Simulation summary

| compound | symmetry | expt. | theory | remark | result |
|---|---|---|---|---|---|
| Sc5Sn3 | P63/mcm | volume 22.85 Å³/atom (diffraction) | PET-OMATPES (a learned potential that was trained on r2SCAN), at its own relaxed structure and not DFT's | - | atomic volume 23.5 Å³/atom |
| ilmenite-type cobalt titanate | - | - | HSEsol | of the electrons alone, at long wavelengths | n 2.30; birefringence Δn 0.166 |